When SnSr4S5 (space group R-3m) is calculated with PET-MAD-S 1.6 (machine-learned potential), the lowest zone-centre optic mode frequency (negative when imaginary) is 19.03 cm^-1.
When MoLiRb2F6 (space group Fm-3m) is calculated with hybrid DFT (HSE06) (remark: without LO-TO splitting), the maximum zone-center phonon frequency (no LO-TO splitting) is 520 cm^-1.
When Ba2HFBr2 (space group P-4m2) is calculated with RPA@r2SCAN, the ΔEf is -2.59 eV/atom.
When InScMgCa (space group F-43m) is calculated with hybrid DFT (HSE06), the computed Eg is 0.00 eV.
Measurements on SnSSe (alloy, P-3m1) find a band gap of 1.59 eV (nanostructure, diffuse reflectance). When Janus SnSSe (space group P3m1) (uniaxially strained by +3% along [11-20], zero transverse strain) is calculated with DD-r2SCANH, the computed Eg is 1.61 eV.
We ran hybrid DFT (HSE06) on MgBa3O4 (space group Pm-3m) and found that its average volume per atom is 19.0 A^3/atom.
When ordered Mg0.25Cd0.25Zn0.5O (space group Amm2) is calculated with DFT (PBEsol), the ΔEf is -1.60 eV/atom.
When BiCdTlCl6 (space group P312) is calculated with MGGAC, the direction-averaged hole mass mh (harmonic mean) is 1.859 mₑ.
When CdZn5Te6 (space group P31m) is calculated with rMS-RPBEl, the ΔEf is -0.43 eV/atom.
When Al2InScO6 (space group P-3m1) is calculated with DFT (r2SCAN), the lowest zone-centre optic mode frequency (negative when imaginary) is 115.8 cm^-1.
When MoNiSn (space group P63/mmc) is calculated with DFT (PBEsol), the electronic density of states near the Fermi level (within about 0.2 eV) is 1.217 states/eV per atom, the G_Hill is 74.80 GPa, the aggregate Young's modulus Y (VRH) is 199.2 GPa, the c11 is 295.9 GPa, the c12 is 169.1 GPa and the c13 is 128.0 GPa.
We ran DFT (r2SCAN) on MgCdSeS (space group Pc) and found that its εs is 9.1.
When orthorhombic Sb2Se3 (space group Pnma) (-1% biaxial strain in the (010) plane) is calculated with r2SCAN+D3(BJ), the average in-plane stress (σxx + σyy)/2 (tensile > 0) is -0.466 GPa.
When WMg2CaO6 (space group R3) is calculated with WC, the computed Eg is 3.37 eV.
Experiment gives V2MgO6 (C2/m) a formation enthalpy of -2208.3 kJ/mol (298 K). When V2MgO6 (space group Amm2) is calculated with DFT (r2SCAN), the ΔEf is -2.60 eV/atom.
We ran DFT (LDA) on ordered Mg0.5Zn0.5O (space group P3m1) (under biaxial strain of -2% in the (0001) plane) and found that its strain energy is 5.690 meV/atom and its average in-plane stress (σxx + σyy)/2 (tensile > 0) is -4.104 GPa.